Calculated properties

GGA-PBEsol predicts that Li2PdBr4 (P4/mmm) (remark: doubtful) has a mean electronic dielectric constant ε∞ of 4.130 and a polarization-averaged long-wavelength refractive index of 2.032.

Measurements on unstrained ZnTe (F-43m) find an electronic permittivity of 7.28 (300 K). GGA-PBE gives zinc-blende ZnTe (-3% uniaxial strain along [110]) (remark: doubtful) a mean electronic dielectric constant ε∞ of 9.037.

Measurements on unstrained CuI (F-43m) find a refractive index of 2.321 (at 632.8 nm). Measurements on unstrained CuI (zincblende, F-43m) find an electronic permittivity of 5.5. GGA-PBE gives wurtzite CuI (P6_3mc) (+1% uniaxial strain along [0001]) (remark: doubtful) a mean electronic dielectric constant ε∞ of 6.181 and a polarization-averaged long-wavelength refractive index of 2.486.

In the lab, unstrained SnS2 (P-3m1) shows an electronic permittivity of 5.7 (along c, infrared reflectivity) and a refractive index of 2.85 (at 589 nm, middle principal value). GGA-PBEsol gives SnS2 (Fd-3m) (+2% uniaxial strain along [110], other dimensions held) (remark: doubtful) a mean electronic dielectric constant ε∞ of 7.249 and a polarization-averaged long-wavelength refractive index of 2.692.

Experiment gives AgBr (NaCl type, Fm-3m) an electronic permittivity of 4.62. Experiment gives AgBr (bromargyrite, Fm-3m) a refractive index of 2.252 (at 589 nm). GGA-PBEsol gives wurtzite AgBr (P6_3mc) (remark: doubtful) a mean electronic dielectric constant ε∞ of 4.923 and a polarization-averaged long-wavelength refractive index of 2.219.

In experiments on unstrained ZnSe (F-43m), the electronic permittivity is 5.7. PBE+D3(BJ) predicts that ZnSe (P4/nmm) (+3% biaxial strain in the (001) plane) (remark: doubtful) has a mean electronic dielectric constant ε∞ of 8.111.

DFT-LDA predicts that Li2PdO2 (Immm) has a mean electronic dielectric constant ε∞ of 5.497.

GGA-PBEsol predicts that HgAs2O6 (P-31m) (+2.25% biaxial strain in the (0001) plane) (remark: doubtful) has a mean electronic dielectric constant ε∞ of 5.399 and a polarization-averaged long-wavelength refractive index of 2.324.

In experiments on GaP (F-43m), the electronic permittivity is 9.11 and the refractive index is 3.37 (sphalerite). PBE+D3(BJ) predicts that 3C-GaP has a mean electronic dielectric constant ε∞ of 10.36, a polarization-averaged long-wavelength refractive index of 3.219 and a birefringence (ne − no) of 0.000.

GGA-PBEsol predicts that Ba2PCl (R-3m) (+3% biaxial strain in the (10-10) plane, other dimensions held) (remark: doubtful) has a mean electronic dielectric constant ε∞ of 5.534 and a polarization-averaged long-wavelength refractive index of 2.353.

As measured, unstrained AgCl (Fm-3m) has a refractive index of 1.98 (infrared window material). As measured, unstrained AgCl (phase not stated) has an electronic permittivity of 4 (from n squared). GGA-PBE gives B3 AgCl (+3% uniaxial strain along [110]) (remark: doubtful) a mean electronic dielectric constant ε∞ of 3.765 and a polarization-averaged long-wavelength refractive index of 1.940.

GGA-PBEsol predicts that ScIn2YN4 (P3m1) (remark: doubtful) has a mean electronic dielectric constant ε∞ of 7.873 and a polarization-averaged long-wavelength refractive index of 2.806.

PBE+D3(BJ) predicts that HfPtS4 (P2/m) (remark: doubtful) has a mean electronic dielectric constant ε∞ of 12.47 and a polarization-averaged long-wavelength refractive index of 3.531.

GGA-PBEsol predicts that Mg2HfZrO6 (P4/mmm) (remark: doubtful) has a mean electronic dielectric constant ε∞ of 5.123 and a polarization-averaged long-wavelength refractive index of 2.264.

Experimentally, AlN (F-43m) has an electronic permittivity of 4.2 (zinc blende). Experimentally, AlN (P63mc) has a refractive index of 2.11 (at 1550 nm, 300 K). GGA-PBEsol predicts that AlN (F-43m) has a mean electronic dielectric constant ε∞ of 4.606, a polarization-averaged long-wavelength refractive index of 2.146 and a birefringence (ne − no) of 0.000.

DFT-LDA gives Ba3BPO3 (P6_3/mmc) (+2% biaxial strain in the (0001) plane) a mean electronic dielectric constant ε∞ of 5.302 and a polarization-averaged long-wavelength refractive index of 2.303.

GGA-PBEsol predicts that CsAuTe (Pmma) (-2.4% biaxial strain in the (001) plane) (remark: doubtful) has a mean electronic dielectric constant ε∞ of 7.237 and a polarization-averaged long-wavelength refractive index of 2.690.

PBE+D3 predicts that Sr3AsCl3 (Pm-3m) has a mean electronic dielectric constant ε∞ of 4.430, a polarization-averaged long-wavelength refractive index of 2.105 and a birefringence (ne − no) of 0.000.

GGA-PBE gives BaSrO2 (R-3m) a mean electronic dielectric constant ε∞ of 4.082.

GGA-PBE predicts that Sn3SiO8 (Cmmm) (+1% uniaxial strain along [001]) (remark: doubtful) has a mean electronic dielectric constant ε∞ of 4.584 and a polarization-averaged long-wavelength refractive index of 2.141.

GGA-PBE predicts that GeNbAsO6 (P312) (remark: doubtful) has a mean electronic dielectric constant ε∞ of 6.150 and a polarization-averaged long-wavelength refractive index of 2.480.

r2SCAN meta-GGA predicts that Ga6PN5 (P31m) (+1.5% biaxial strain in the (0001) plane, other dimensions held) has a mean electronic dielectric constant ε∞ of 6.547.

Experimentally, unstrained Ga2SeS (alloy, P63/mmc) has an electronic permittivity of 6.21 (single-oscillator fit of optical refractive index). PBE+D3(BJ) gives Ga2SeS (R3m) (+3.38% shear strain between [1-100] and [0001]) (remark: doubtful) a mean electronic dielectric constant ε∞ of 7.268 and a polarization-averaged long-wavelength refractive index of 2.696.

GGA-PBEsol predicts that CdPbS2 (Pmmn) (on the lattice of MgPbS2) (remark: doubtful) has a mean electronic dielectric constant ε∞ of 13.43 and a polarization-averaged long-wavelength refractive index of 3.665.

r2SCAN meta-GGA gives SiGe (P-6m2) (+0.8% biaxial strain in the (0001) plane) (remark: doubtful) a mean electronic dielectric constant ε∞ of 12.93.

DFT-LDA predicts that YIn2N3 (P-3m1) (remark: doubtful) has a mean electronic dielectric constant ε∞ of 9.415 and a polarization-averaged long-wavelength refractive index of 3.068.

In experiments on unstrained Si3N4 (P63/m), the electronic permittivity is 4. r2SCAN meta-GGA predicts that β-Si3N4 (-0.8% biaxial strain in the (10-10) plane) has a mean electronic dielectric constant ε∞ of 4.007.

GGA-PBE predicts that GaBP2 (P-4m2) (remark: doubtful) has a mean electronic dielectric constant ε∞ of 10.88.

GGA-PBE gives MgZn3O4 (P3m1) (+0.5% biaxial strain in the (0001) plane) (remark: doubtful) a mean electronic dielectric constant ε∞ of 4.443.

GGA-PBEsol gives TiC3O8 (Cmmm) (remark: doubtful) a mean electronic dielectric constant ε∞ of 8.800.

r2SCAN+D3(BJ)-ATM predicts that GeSi5N8 (I-4) (+4.5% biaxial strain in the (100) plane) has a mean electronic dielectric constant ε∞ of 4.699 and a polarization-averaged long-wavelength refractive index of 2.168.

Experimentally, unstrained PbTe (Fm-3m) has an electronic permittivity of 33 (approximate value) and a refractive index of 5.48 (at 18520 nm). GGA-PBEsol predicts that rock-salt PbTe (Fm-3m) (+2.4% uniaxial strain along [001]) (remark: doubtful) has a mean electronic dielectric constant ε∞ of 30.13 and a polarization-averaged long-wavelength refractive index of 5.489.